Simulation summary

Formula  Symmetry  System  Theory  Remark  Result  lab value
Cd2PCl (11-20) surface  P3m1, no. 156  6.5 Å thick  GGA-PBEsol  -  mean NN distance 2.481 Å; extent of the slab's atomic coordinates along the surface normal 4.878 Å; smallest interatomic separation 2.414 Å  -
cobalt tungsten phosphide CoWP  Pnma, no. 62  (010)-oriented surface, 5.6 Å thick  BLYP  -  vacuum work function 4.21 eV  -
Ti-W compound TiW  P21/m, no. 11  -  EAM (force field)  -  mean atomic volume 16.9 Å^3/atom  -
ordered Sn0.5Ge0.5S0.5Se0.5  Pm, no. 6  -  HSE06@PBE  -  calculated largest gap near EF 0.998 eV; calculated energy separation between the highest filled and lowest empty states 0.998 eV  -
manganese zinc oxide MnZnO2  P-6m2, no. 187  (11-20)-oriented surface, 3.6 Å thick  GGA-PBEsol  not the ground state  N(E) within ~0.2 eV of EF 0.175 states/eV per atom; near-EF spin polarization 49.09 %; largest local magnetic moment (spin contribution) 4.221 Bohr magnetons  -
niobium monoxide (NbO)  -  thin (110)-oriented layer, t ≈ 8 Å, outermost Nb atoms replaced with Sb  GGA-PBE  -  N(E) within ~0.2 eV of EF 0.523 states/eV per atom  -
MgScSe2I  I-4m2, no. 119  neutral missing I atom (v(I)), 25-atom host supercell, chemical potentials taken from the elemental phases  PET-OMat-S+D3(BJ) (machine-learned potential)  -  E_form 2.89 eV  -
ordered Al0.25In0.25Ga0.5P0.75As0.25  Pm, no. 6  -  PBE0@PBE  -  calculated band-gap energy 2.42 eV  -
sodium indium selenide NaInSe2  R-3m, no. 166  As atom occupying a Se lattice site (As(Se)), site fraction 1/14  RPBE  doubtful: it includes the strain energy of another functional's geometry  substitution energy 2.17 eV  -
ScNbS2Se2  C2/m, no. 12  -  DFT-LDA  doubtful: it includes the strain energy of another functional's geometry  formation enthalpy -1.24 eV per atom  -
Ga6Te3Se2S  -  nanosheet  HSE03  doubtful  electron affinity (EA) 4.22 eV  -
Ta3SnS6  P63/mcm  -  DFT-LDA  -  N(E) within ~0.4 eV of EF 0.259 states/eV per atom  -
B2 AgY  -  -  GGA-PBEsol  -  mean atomic volume 23.0 Å^3/atom  volume 23.52 Å³/atom (diffraction)
ordered AlAs0.5Sb0.5 (11-20) surface  R3m, no. 160  8.5 Å thick  GGA-PBE  -  electron affinity (EA) 4.14 eV  -
ordered W0.8Mo0.2  R-3m, no. 166  -  PW91  -  N(E) within ~0.2 eV of EF 0.502 states/eV per atom  -
TaSi4C5  P3m1, no. 156  Lu atom occupying a Ta lattice site (Lu(Ta)), site fraction 1/4  revTPSS  -  N(E) within ~0.4 eV of EF 0.157 states/eV per atom  -
wurtzite aluminum nitride (10-10) surface  P63mc, no. 186  10.8 Å thick  PBE0@PBE  -  electron affinity (EA) 2.31 eV  AlN (P63mc): electron affinity 1.9 eV
ferroelectric lithium niobate  R3c, no. 161  -  SevenNet-0 (machine-learned potential)  -  formation enthalpy -2.51 eV per atom  formation enthalpy -1338 kJ/mol, or -2.774 eV/atom
zinc-blende cadmium sulfide  -  -  HSE06@PBE  -  calculated lowest direct band-gap energy E_dir 1.897 eV  band gap 2.42 eV (sphalerite, 298 K)
antimony trisulfide (Sb2S3)  -  nanosheet  GGA-PBE  -  electron affinity (EA) 4.30 eV  -
tantalum niobium carbide Ta2NbC3  P-3m1, no. 164  neutral Ta on the Nb site (Ta(Nb)), supercell of 24 atoms  GGA-PBE  -  N(E) within ~0.4 eV of EF 0.315 states/eV per atom  -
Bi3SbTe6  Pm, no. 6  nanosheet, 2-layer-thick film  HSE06@PBE  -  calculated band-gap energy 0.77 eV  -
WCTe  Cmc21, no. 36  -  PBE+D3(BJ)  doubtful  b 13.83 Å  -
HfZrCoNi3Si4  P2, no. 3  -  GGA-PBEsol  -  mean atomic volume 13.3 Å^3/atom  -